First-principles data

DFT-PBEsol predicts that an Al_Sn center in Pd9Sn2Bi in P4/mmm (1 of 4 replaced) has a substitution energy of -0.52 eV.

hybrid DFT (HSE06) predicts that SrBi2O4 in C2/m has a calculated largest eigenvalue gap in the neighborhood of the Fermi level of 3.721 eV and a calculated occupied-unoccupied gap of 3.721 eV.

hybrid DFT (HSE06) gives Sc3PdNi2 in P4/mmm a DOS within ~0.4 eV of EF of 0.516 states/eV per atom.

DFT (r2SCAN) gives the (11-20) surface of Mg4SeTe3 in R3m (4.5 Å film) a conduction band minimum below the vacuum level of 2.81 eV.

DFT (LDA) gives Ti5Mo in P-1 (remark: doubtful: it includes the strain energy of another functional's geometry) a heat of formation of -0.02 eV per atom.

DFT (r2SCAN) gives HfMoGa6 in P4/mmm a DOS within ~0.4 eV of EF of 0.374 states/eV per atom.

Experimentally, CuInS2 (I-42d) has a highest zone-centre phonon of 328 cm⁻¹ (infrared spectroscopy). PET-OMat-S (machine-learned potential) predicts that CuInS2 in Pna21 (remark: without LO-TO splitting) has a highest Γ-point phonon frequency of 314 cm^-1.

DFT-PBEsol predicts that Fe substituting for V in zircon-type ScVO4 in I41/amd (25% Fe) has a net spin magnetisation per cell of 3 Bohr magnetons and a largest atomic spin magnetic moment of 1.981 Bohr magnetons.

DFT-PBEsol predicts that a neutral V_Ge center in GeSi2C2Sn in P63mc (cell size N_atoms = 36) has a DOS within ~0.4 eV of EF of 0.140 states/eV per atom.

HISS gives a Hf5Fe4Cu(101) slab in P4/mmm (t_film = 9.1 Å) (remark: doubtful: it includes the strain energy of another functional's geometry) a surface energy γ of 3.13 J/m^2.

DFT-PBEsol gives a neutral Ar_i center in RbCl2 in I4/mmm (in the rubidium-rich limit, using a cell of 30 atoms) a defect formation enthalpy ΔHf of 0.15 eV.

DFT (r2SCAN) predicts that Sr4As2Te in I41/amd has a length of lattice vector a of 9.381 Å and a lattice constant c of 13.25 Å.